formula & symmetry & system & method & result & observed \\
\hline
cubic SrPb$_3$Se$_4$ (strontium lead selenide) & #221 & - & G₀W₀@r2SCAN (with r2SCAN's spin-orbit coupling added) & computed least direct gap by G0W0 with spin-orbit coupling 0.52 eV; computed excess of the least direct gap over the band gap by G0W0 with spin-orbit coupling 0.00 eV & - \\
monoclinic LiFe$_4$N$_4$ (lithium iron nitride) & #11 & - & DFT-r2SCAN & bulk modulus 118 GPa & - \\
triclinic BaSn$_2$AsN & #1 & - & DFT-r2SCAN & density 4.74 g/cm³; energy above competing phases 56 meV/atom; cohesive energy 3.75 eV/atom; states at Fermi level 0.12 per eV per atom & - \\
trigonal LiZn$_2$ScS$_4$ (lithium zinc scandium sulfide) & #156 & - & r2SCAN+rVV10 & density 3.46 g/cm³; energy above competing phases 28 meV/atom; cohesive energy 4.17 eV/atom & - \\
orthorhombic AgCd$_2$AlS$_4$ (silver cadmium aluminum sulfide) & #65 & - & r2SCAN+rVV10 & formation energy -0.75 eV/atom & - \\
rhombohedral Ti$_5$Te$_6$ (titanium telluride) & #148 & double counting: fixed, bands: r2scan, kelvin: 600 & r2SCAN+DMFT at 600 K with a fixed double counting, paramagnetic & paramagnet's gap by DMFT 0.0 eV; paramagnet's largest lasting local moment along one axis by DMFT 0.84 μB; largest instantaneous local moment along one axis by DMFT 1.75 μB & - \\
monoclinic Y$_4$O$_5$ (yttrium oxide) & #3 & - & DFT-r2SCAN & volume 16.8 Å³/atom & - \\
orthorhombic BeSiN$_2$ & #26 & - & DFT-HSE06 & computed least direct gap 6.98 eV & - \\
trigonal Ni$_4$AlPSe$_4$ & #164 & - & r2SCAN+rVV10 & density 5.88 g/cm³; energy above competing phases 36 meV/atom; cohesive energy 4.31 eV/atom & - \\
TiNb2O5 & P63/mmc & - & r2SCAN+U & formation energy -2.63 eV/atom & - \\
tetragonal CaY$_5$Ni$_2$N$_6$ (calcium yttrium nickel nitride) & #99 & - & DFT-PBEsol & bulk modulus 150 GPa & - \\
Ni9N & P4/mmm & - & DFT-r2SCAN & volume 10.3 Å³/atom & - \\
trigonal Zr-Nb-Fe compound Zr$_2$Nb$_3$Fe$_7$ & #164 & (20$\bar{2}$1)-oriented surface & DFT-PBEsol & surface energy 2.74 J/m2 & - \\
Li2Cu2O3 & Pnnm & - & DFT-r2SCAN & largest atomic moment 0.49 μB; magnetisation 0.00 T & - \\
cubic TiTa$_3$C$_4$ (titanium tantalum carbide) & #221 & - & DFT-r2SCAN & shear modulus 235 GPa; Young's modulus 568 GPa & - \\
tetragonal Ti-V-Ni compound Ti$_5$VNi$_4$ & #83 & (130)-oriented surface & DFT-r2SCAN & work function 4.10 eV & - \\
AgTiNbO5 & Cm & - & DFT-r2SCAN & volume 12.7 Å³/atom & - \\
rutile GeO2 & P42/mnm & - & DFT-HSE06 & bulk modulus in HSE06 253 GPa; shear modulus in HSE06 151 GPa; Young's modulus in HSE06 377 GPa & bulk modulus = 259 GPa (tetragonal), shear modulus = 150.9 GPa (rutile, 293 K, Hill average of single-crystal elastic constants, ultrasonic pulse), Young's modulus = 378 GPa (tetragonal, isotropic average) \\
R8 Ge & #148 & - & DFT-r2SCAN & volume 20.9 Å³/atom & Ge (Fd-3m): volume = 22.63 Å³/atom (diffraction) \\
orthorhombic Zr$_2$SnO$_6$ (zirconium tin oxide) & #60 & - & r2SCAN+rVV10 & magnetic moment 0.00 μB/atom & - \\
monoclinic TaNbSi$_2$N$_6$ & #14 & - & DFT-r2SCAN & formation energy -1.18 eV/atom & - \\
monoclinic Mg$_3$Sb$_2$As$_4$ & #12 & - & r2SCAN+rVV10 & density 4.46 g/cm³; energy above competing phases 159 meV/atom; cohesive energy 2.88 eV/atom; states at Fermi level 0.07 per eV per atom & - \\
ZnVN2 & Pna21 & j: 0.3, double counting: following, bands: pbesol, kelvin: 600 & PBEsol+DMFT at 600 K with J = 0.3 eV & magnetic ions' share of the states at the poorer edge of the gap by DMFT, taken as 0 if there is no gap or a wide band sets it 0.00 % & - \\
rock salt ZnO & - & - & AFQMC on cohesion (with the RPA's size correction) & cohesive energy by AFQMC 3.74 eV per atom; share of the cohesive energy that comes from correlation 44 % & ZnO (P63mc): cohesive energy = 174 kcal/mol, or 3.77 eV per atom \\